{"formula": "MnPt4Zn", "sg": "P4/mmm, tetragonal", "xc": "DFT (PBEsol)", "remark": "not the ground state", "volume [Å³/atom]": 14.4}
{"formula": "phenanthrene (C14H10)", "case": "under 1 GPa pressure", "xc": "r²SCAN+D3(BJ)", "volume [Å³/atom]": 8.8, "measured": "C14H10 (P21) at ambient pressure: volume = 10.09 Å³/atom (diffraction)"}
{"formula": "TiNb4", "sg": "C2/m", "case": "+1.6% uniaxial strain along [100]", "xc": "hybrid DFT (HSE06)", "volume [Å³/atom]": 17.8}
{"formula": "quadruple perovskite Cs4CdBi2Cl12", "xc": "hybrid DFT (HSE06)", "volume [Å³/atom]": 34.3}
{"formula": "PtHg8", "sg": "I4/mmm", "xc": "PET-OMAD-S (machine-learned potential)", "volume [Å³/atom]": 20.8}
{"formula": "In5AlP4Sb2", "sg": "P3m1, trigonal", "xc": "DFT (PBEsol)", "volume [Å³/atom]": 27.3}
{"formula": "AlPS2Se2", "sg": "P1, triclinic", "xc": "MS-PBEl", "volume [Å³/atom]": 26.4}
{"formula": "VMoB2", "sg": "Cm", "xc": "DFT (r2SCAN)", "volume [Å³/atom]": 9.7}
{"formula": "TaGeBi", "sg": "P4/nmm, tetragonal", "xc": "DFT (PBEsol)", "volume [Å³/atom]": 20.0}
{"formula": "Ga2SeS", "sg": "R3m, rhombohedral", "case": "R3m ordered phase, 50% dissimilar pairs", "xc": "MACE-MPA-0+D3(BJ) (machine-learned potential)", "volume [Å³/atom]": 23.6}
{"formula": "Ag3TlGa2Se6", "sg": "I-4, tetragonal", "xc": "HSEsol", "volume [Å³/atom]": 25.4}
{"formula": "YMgAl4", "sg": "F-43m, cubic", "xc": "DFT (LDA)", "volume [Å³/atom]": 18.8}
{"formula": "Pd4AuIn", "sg": "C2/m, monoclinic", "xc": "DFT (PBEsol)", "volume [Å³/atom]": 15.7}
{"formula": "LaIrCu", "sg": "Imma", "xc": "HISS+SOC", "volume [Å³/atom]": 18.4}
{"formula": "WOBr4", "sg": "I4, tetragonal", "case": "biaxial ε_∥ = -0.75%, (001) plane", "xc": "rev-vdW-DF2", "volume [Å³/atom]": 25.8}
{"formula": "Nb2Ti4Mo3", "sg": "P-3m1, trigonal", "xc": "SevenNet-l3i5 (machine-learned potential)", "volume [Å³/atom]": 16.4}